First-principles data

DFT (r2SCAN) gives As4Cu3Sr2 in P-4m2, No. 115 a cell volume per atom of 20.2 Å³/atom. r2SCAN+D4 gives (CH4N2)(C2N2S4) in P1, No. 1 a cell volume per atom of 15.5 Å³/atom. r2SCAN+rVV10 gives EuS3Te in R3c, No. 161 a cell volume per atom of 27.8 Å³/atom. As measured, As2Ba2Zn (Ibam) has a volume of 30.14 Å³/atom (200 K, diffraction). HSEsol gives As2Ba2Zn in Ibam, No. 72 a cell volume per atom of 29.7 Å³/atom. DFT (r2SCAN) gives Na9PdO5 in R3m a cell volume per atom of 14.8 Å³/atom. DFT (PBEsol) predicts that LaPt2Si2 in P4/nmm, No. 129 has a cell volume per atom of 17.9 Å³/atom. r2SCAN+U predicts that Co3F12K4 in C2/m, No. 12 has a cell volume per atom of 13.6 Å³/atom. r2SCAN+rVV10 predicts that Ba2MgCl6 in P21/c has a cell volume per atom of 27.4 Å³/atom. DFT (PBE) predicts that BrClEu in Pnma, No. 62 has a cell volume per atom of 27.4 Å³/atom. DFT (r2SCAN) predicts that Al4Mn3Ni8Zn in P4/mmm, No. 123 has a cell volume per atom of 11.9 Å³/atom. r2SCAN+rVV10 gives Cs2Sn4Se9 in C2 a cell volume per atom of 32.8 Å³/atom. When MnNaO4P (Pnma) is measured, the volume is 11.46 Å³/atom (diffraction). r2SCAN+U gives maricite MnNaO4P a cell volume per atom of 11.4 Å³/atom. r2SCAN+rVV10 predicts that Ca2S5Y2 in Cmcm, No. 63 has a cell volume per atom of 23.6 Å³/atom. r2SCAN+rVV10 predicts that BiCsHf2O6 in R3m, No. 160 has a cell volume per atom of 15.0 Å³/atom. Experimentally, AuCsO (I4/mmm) has a volume of 26.54 Å³/atom (diffraction). DFT (r2SCAN) gives AuCsO in Cmcm, No. 63 a cell volume per atom of 30.7 Å³/atom. vdW-DF3-opt2 predicts that AuSTl in Cmcm, No. 63 has a cell volume per atom of 26.7 Å³/atom. r2SCAN+rVV10 gives CsSe3Ta in Cmc2_1, No. 36 a cell volume per atom of 30.2 Å³/atom. r2SCAN+U predicts that KFeGe2O6 in Fdd2 has a cell volume per atom of 17.3 Å³/atom. DFT (r2SCAN) predicts that B6BeCr2 in P6/mmm, No. 191 (spin polarisation off) has a cell volume per atom of 7.2 Å³/atom. When Na3SbSe4 (I-43m) is measured, the volume is 26.38 Å³/atom (diffraction). DFT (r2SCAN) gives cubic Na3SbSe4 a cell volume per atom of 26.3 Å³/atom. r2SCAN+U predicts that Cr2NbO6 in P4_2/mnm, No. 136 has a cell volume per atom of 10.4 Å³/atom. DFT (r2SCAN) gives HfWF3 in Pmmm a cell volume per atom of 19.1 Å³/atom. r2SCAN+U gives F3LiOV in P2_1, No. 4 a cell volume per atom of 11.6 Å³/atom. As measured, CsI (Pm-3m) has a volume of 47.62 Å³/atom (diffraction). r2SCAN+rVV10 predicts that rock-salt CsI has a cell volume per atom of 56.5 Å³/atom.